First-principles data

PBE run on CsI (Fm-3m) finished: volume = 60.7 Å³ per atom [observed: CsI (Pm-3m): volume = 47.62 Å³/atom (diffraction)]
PBE run on GaS, sheet finished: ionization potential = 6.27 eV
optB88-vdW run on WMoSSe3 (Cm, monoclinic), free-standing 2D crystal, layer number N = 1 (remark: doubtful) finished: ionization potential = 5.53 eV
PBE+D3(BJ) run on TaMoS4 (P-3m1, trigonal) finished: lattice constant a = 3.226 Å, lattice constant c = 24.01 Å
optB88-vdW run on NbW3Se3STe4 (Pm, monoclinic) finished: volume = 24.3 Å³ per atom
PBE run on ordered Sc0.8In0.2N (C2/m, monoclinic) finished: mean electron effective mass = 0.42 electron masses
PBEsol run on TiSSe, S-site Te (Te_{S}) in a sheet, 1 out of 12 finished: substitution energy = 1.12 eV
r²SCAN run on RuNiSi2 (010) surface (Pmn21, orthorhombic), 10.9 Å thin film finished: mean distance to the nearest neighbour = 2.319 Å, distance between the film's outermost nuclei = 9.747 Å, shortest distance between two atoms = 2.263 Å
r²SCAN run on BiSbSe3, neutral Sb vacancy (V_{Sb}) in a sheet, 35 atoms/cell finished: computed widest gap near the Fermi level = 1.139 eV, computed gap between filled and empty levels = 0.000 eV
r²SCAN run on InSb, (10-10)-oriented film, thickness ~12 Å, P replacing the outermost Sb atoms finished: ionization potential = 5.11 eV
HSE06 run on In2AsSb (P3m1), neutral Sb interstitial, 36-atom cell (remark: doubtful) finished: net spin moment of the cell = 1 μB
PBEsol run on hcp Zn (10-10) surface (P63/mmc, hexagonal), 13.8 Å thin film (remark: doubtful: it includes the strain energy of another functional's geometry) finished: surface energy = 0.96 J/m² [observed: Zn (P63/mmc): mean surface energy = 0.83 J/m² (at melting point)]
LAK run on ordered In0.75Ga0.25Sb (R3m, rhombohedral), neutral In antisite on the Sb site (In_{Sb}) (site 4 of 4), 32 atoms/cell finished: density of states within about 0.4 eV of the Fermi level = 0.157 states/eV per atom
PBE+D3(BJ) run on HfZrS4 (C2/m), sheet, 2 layers finished: ionization potential = 6.35 eV
PBEsol run on Nb2ZrTiO8 (Pm, monoclinic) finished: formation energy = -2.91 eV per atom
LDA run on TlBiSeTe (11-20) surface (R3m, rhombohedral), 6.5 Å thin film finished: electron affinity = 4.44 eV
r²SCAN run on SrMgO2 (Pnma), (001) surface, 11.4 Å film (remark: doubtful: it includes the strain energy of another functional's geometry) finished: surface energy = 1.15 J/m²
PW91 run on WSBr (F-43m, cubic) finished: mean electron effective mass = 0.72 electron masses
HSE06@PBE run on Y2Si2O7, (110)-oriented film, thickness ~11 Å, Se replacing the outermost O atoms finished: ionization potential = 7.21 eV
PBEsol run on TiNiSi2 (P4/mmm), neutral Ti vacancy, 32-atom cell finished: density of states within about 0.4 eV of the Fermi level = 0.514 states/eV per atom
MS2 run on Pb, (0001)-oriented film, thickness ~12 Å, Ge replacing the outermost Pb atoms finished: work function = 4.78 eV
PBE+D4 run on In2BAs3 (Cm, monoclinic) finished: density of states within about 0.4 eV of the Fermi level = 0.048 states/eV per atom
PBEsol run on CaPbS2 (R-3m, rhombohedral), S-site Bi (Bi_{S}), 1 out of 14 finished: lattice constant a = 4.116 Å, lattice constant c = 20.31 Å, mean distance from the doped site to its 6 nearest neighbours = 3.073 Å, change in volume per atom = 2.460 %
PBEsol run on Sc2Au2SnGe (P-4m2, tetragonal) (remark: doubtful: the gap is so narrow that the bands may be inverted) finished: mean electron effective mass = 0.55 electron masses